Computed values

When orthorhombic CV<sub>2</sub> (No. 60) (under 10 GPa) is calculated with PBEsol, the density of states within about 0.4 eV of the Fermi level is 0.631 states/eV per atom. We ran LDA on L12 Ni<sub>3</sub>In (+1.8% shear deformation between [110] and [001]) and found that its density of states within about 0.2 eV of the Fermi level is 1.076 states/eV per atom, its mean Fermi velocity is 2.283 10⁵ m/s, its spin polarisation near the Fermi level is -41.48 %, its largest spin moment on one atom is 0.208 μB, its energy relative to the unstrained cell is 1.376 meV/atom and its shear stress is 1.999 GPa. When tetragonal W<sub>6</sub>PtNi (No. 123) is calculated with PBEsol, the density of states within about 0.2 eV of the Fermi level is 0.782 states/eV per atom. When wolframite-type ScTaO<sub>4</sub> (No. 13) (+2.4% strain along [010], no Poisson relaxation) is calculated with vdW-DF-C09, the hole mass (harmonic mean over directions) is 3.073 m_e. As measured, unstrained Pb5SO8 (P21/c) has a volume of 17.52 Å³/atom (diffraction). When 4BS (Pb<sub>5</sub>SO<sub>8</sub>) (-2% isotropic strain within the (001) plane) is calculated with PET-OMAD-S (machine-learned potential), the volume is 17.3 Å³ per atom. In experiments on UGeS (P4/nmm), the ordered moment is 1.3 μB (ZrSiS type, for U). We ran PBEsol+SOC on UGeS (P4/nmm) and found that its density of states within about 0.2 eV of the Fermi level is 1.637 states/eV per atom, its largest spin moment on one atom is 1.314 μB and its largest orbital moment on one atom, in size is 1.729 μB. When cubic Y<sub>3</sub>SnN (No. 221) is calculated with PBEsol (remark: doubtful), the energy of formation is -1.21 eV per atom. We ran r2SCAN50 on monoclinic CsPH (No. 12) (at the lattice parameters of CsAsH) and found that its computed band gap is 3.59 eV. We ran MACE-MPA-0 (machine-learned potential) on rhombohedral Hf<sub>2</sub>Zr<sub>2</sub>TiSe<sub>10</sub> (No. 160) and found that its elastic constant C44 is 21.52 GPa, its Poisson's ratio (Hill average) is 0.290, its longitudinal speed of sound in a polycrystal is 4.466 km/s, its transverse speed of sound in a polycrystal is 2.427 km/s and its elastic Debye temperature is 289.3 K. When In2Ga2P3Sb (Cm) is calculated with PBEsol, the energy of formation is -0.15 eV per atom. When rhombohedral Li<sub>3</sub>CuCl<sub>6</sub> (No. 146) is calculated with r2SCAN, the hole mass (harmonic mean over directions) is 1.212 m_e and the largest spin moment on one atom is 0.770 μB. We ran r2SCAN on tetragonal Ta<sub>3</sub>Hf<sub>4</sub> (No. 139) and found that its lowest optical phonon at the zone centre (negative if imaginary) is 52.65 cm⁻¹. When rhombohedral Rh<sub>2</sub>CoNiAl<sub>4</sub> (No. 166) (at the lattice parameters of Rh<sub>2</sub>CoPtAl<sub>4</sub>) is calculated with HSE06, the density of states within about 0.2 eV of the Fermi level is 0.218 states/eV per atom, the spin polarisation near the Fermi level is 36.25 % and the largest spin moment on one atom is 1.649 μB. When In4P (P-3m1) is calculated with r2SCAN, the energy of formation is -0.06 eV per atom. We ran PBEsol+DMFT on tetragonal RhPd<sub>4</sub>Zn<sub>5</sub> (No. 123) (+3% strain along [001], no Poisson relaxation) and found that its largest lasting moment of a d shell in the paramagnet is 0.011 μB, its largest instantaneous moment of a d shell is 0.996 μB and its mass enhancement of the quasiparticles is 1.018. When Cr3RuAl4 (P4/mmm) is calculated with mBEEF, the volume is 13.8 Å³ per atom. When orthorhombic Au<sub>3</sub>B<sub>2</sub> (No. 74) is calculated with SG4, the density of states within about 0.2 eV of the Fermi level is 0.337 states/eV per atom. We ran r2SCAN on cubic AsAuF<sub>6</sub> (No. 225) and found that its mean electron mass is 0.51 electron masses. We ran PBEsol on monoclinic Ga<sub>8</sub>Al<sub>4</sub>AsPSb<sub>10</sub> (No. 8) and found that its density of states within about 0.4 eV of the Fermi level is 0.059 states/eV per atom. When tetragonal KMg<sub>4</sub>As<sub>3</sub> (No. 123) is calculated with PBEsol, the energy of formation is -0.62 eV per atom. We ran LDA on rhombohedral AuNCO (No. 148) (remark: doubtful) and found that its mean electron mass is 1.52 electron masses. Measurements on unstrained TiPd3 (Pm-3m) find a volume of 13.94 Å³/atom (diffraction). We ran optB88-vdW on L12 TiPd<sub>3</sub> (+2.4% isotropic strain within the (111) plane) and found that its volume is 15.7 Å³ per atom. When FrCrTe2 (R-3m) is calculated with r2SCAN, the bulk modulus is 34 GPa. When scheelite GdNbO<sub>4</sub> (+1.2% isotropic strain within the (001) plane) is calculated with HSE06, the largest spin moment on one atom is 6.844 μB.